DFT results

MgLa2IrO6 (space group P21/c), (010) surface, 8.4 Å film
functional: HISS
maximum local spin moment: 0.600 Bohr magnetons

PtS8Sn2Ti (space group P2/m), neutral sulfur-site vacancy (next to 1 Pt and 2 Sn), simulation box of 24 atoms
functional: rVV10
density of states N(E) averaged over approximately EF ± 0.4 eV: 0.240 states/eV per atom

Ca2CuN2 (space group I4/mmm), Ag substituting for Cu, 1 in 9
functional: r2SCAN+SOC
density of states N(E) averaged over approximately EF ± 0.4 eV: 0.596 states/eV per atom

MgMnSn4 (space group Fmmm), Fe substituting for Mn, 1 in 4
functional: HSE06
remark: doubtful: it includes the strain energy of another functional's geometry
ΔE_sub: 0.4 eV

ordered Mg0.375Cd0.375Zn0.25O (space group Amm2), neutral zinc on the magnesium site (site 2 of 3), simulation box of 32 atoms
functional: PBEsol
avg. 1NN radial relaxation around the defect (+ outward, − inward): 0.012 Å
maximum atomic displacement in the host lattice: 0.041 Å

Ni3Pt(11-20) (space group R-3m), 7.8 Å thick film
functional: r2SCAN
net magnetization: 0.7 μB per atom

Ba2N2At (space group C2/c), (010) surface, 6.6 Å film
functional: HSE06
calculated band-gap energy: 0.0 eV

MgFeIr2 (space group Fm-3m)
functional: PBEsol+DMFT
maximum PM-phase persistent d-shell moment: 2.827 Bohr magnetons
largest instantaneous d-shell magnetic moment: 2.997 Bohr magnetons

InRh5Ta4(1 1 0) (space group P4/mmm), 4.1 Å thick film
functional: WC
remark: doubtful: it includes the strain energy of another functional's geometry
surface formation energy: 2.5 J m⁻²

Cl3Co (space group R-3), nanosheet, layer count 1
functional: LDA
calculated band-gap energy: 1.0 eV

GaLaPd (space group P-6m2), indium dopant on a gallium site, sublattice concentration 1/12
functional: r2SCAN
length of lattice vector a: 4.494 Å
c: 3.983 Å
mean distance between the dopant and its 3 nearest neighbours: 2.719 Å
per-atom volume change ΔV/V0: 0.807 %

FeMnO6Sr2 (space group P4/mmm), neutral manganese-site vacancy, 40-atom supercell, referenced to the pure elements
functional: OFR2
remark: doubtful: it includes the strain energy of another functional's geometry
E_form: 7.3 eV

alpha-PbO2-type O2Sn
functional: PBEsol
volume per atom: 12 A^3/atom
lab value: O2Sn (P42/mnm): volume = 11.92 Å³/atom (diffraction)

BaCu2O2 (space group I41/amd), Co substituting for Cu, 1 in 12
functional: PBEsol
remark: doubtful: it relaxed to a cell whose proportions differ from the given one's by over 8%
net spin magnetisation per cell: 2 Bohr magnetons
maximum local spin moment: 1.672 Bohr magnetons

ordered Mo0.5W0.5TlO4 (space group Immm)
functional: WC
density of states N(E) averaged over approximately EF ± 0.4 eV: 0.316 states/eV per atom

V4MnAl (space group P4/mmm), Ti substituting for V (next to 4 Al, 1 Mn and 9 V), 1 in 16
functional: r2SCAN
density of states N(E) averaged over approximately EF ± 0.4 eV: 1.001 states/eV per atom

IO3Tl (space group R3m)
functional: r2SCAN+rVV10
calculated largest energy gap near the Fermi level: 2.964 eV
calculated E_LUMO − E_HOMO: 2.964 eV

BGa4P4Sb, slab cut parallel to the (11-20) plane, film thickness ~8 Å, plane indexed on the ordered lattice, N replacing the outermost P atoms
functional: r2SCAN
conduction band minimum below the vacuum level: 3.9 eV

C5NbSi4 (space group I-4m2), neutral silicon on the niobium site, simulation box of 50 atoms
functional: r2SCAN
avg. 1NN radial relaxation around the defect (+ outward, − inward): -0.136 Å

Zr3Ni4Si2 (space group P-62m), (10-10) surface, 21.8 Å film
functional: PET-OMat-S (machine-learned potential)
surface formation energy: 2.0 J m⁻²

Ta3Mn3Co3AlGa2 (space group Imm2)
functional: r2SCAN
modulus of rigidity (Hill average): 136.9 GPa
E_Hill: 343.1 GPa
mixing enthalpy with respect to F-43m TaMnCoGa and F-43m TaMnCoAl: -0.972 meV/atom
νH: 0.253
polycrystalline longitudinal sound velocity: 6.036 km s⁻¹
isotropic aggregate VS: 3.473 km s⁻¹

Ca6Ge2O (space group P2_1/c), neutral interstitial nitrogen atom, simulation box of 36 atoms
functional: r2SCAN
maximum local spin moment: 0.022 Bohr magnetons

AgAlS2 (space group P3m1), iron dopant on a silver site, sublattice concentration 1/9
functional: DD-r2SCANH
calculated largest energy gap near the Fermi level: 1.486 eV
calculated E_LUMO − E_HOMO: 1.486 eV
net spin magnetisation per cell: 3 Bohr magnetons
maximum local spin moment: 2.808 Bohr magnetons
lab value: undoped AgAlS2 (I-42d): band gap = 3.13 eV (single crystal, room-temperature gap)

Cd4HgTe5 (space group I-4m2), (100) surface, 9.2 Å film
functional: HSE06
surface formation energy: 0.2 J m⁻²

calcium titanate-type Al2MgO4, sodium dopant on an aluminum site, sublattice concentration 1/12
functional: r2SCAN+D3(BJ)
net spin magnetisation per cell: 2 Bohr magnetons
maximum local spin moment: 0.523 Bohr magnetons

Cd5S5TeZn (space group Cm), neutral sulfur-site vacancy (site 5 of 5), 36-atom supercell, referenced to the pure elements
functional: vdW-DF-cx
remark: doubtful: it includes the strain energy of another functional's geometry
E_form: 3.1 eV

InSb5Te9 (space group P3m1), neutral tellurium-site vacancy (site 5 of 9), 45-atom supercell, referenced to the pure elements
functional: TPSS
remark: doubtful: it includes the strain energy of another functional's geometry
E_form: 1.3 eV

Sc2PdGa3 (space group P63/mmc), (10-10) surface, 4.6 Å film
functional: SOGGA
workfunction: 3.5 eV

O4V2Zn (space group I4_1/amd)
functional: LDA
density of states N(E) averaged over approximately EF ± 0.4 eV: 0.645 states/eV per atom
maximum local spin moment: 1.474 Bohr magnetons
lab value: ordered moment = 0.65 μB (for V, 1.8 K, neutron powder diffraction)

La5Pt2Sn (space group Fmmm), yttrium dopant on a lanthanum site (3-fold site), sublattice concentration 1/20
functional: HSE06
remark: doubtful: it includes the strain energy of another functional's geometry
ΔE_sub: -0.1 eV

Cl2HgSb2Se2 (space group C2/m)
functional: PBEsol
compression modulus: 20 GPa

Ag2P4Sr3Zn2 (space group P-3m1), antimony dopant on a phosphorus site (3-fold site), sublattice concentration 1/12
functional: PBEsol
ΔE_sub: 0.7 eV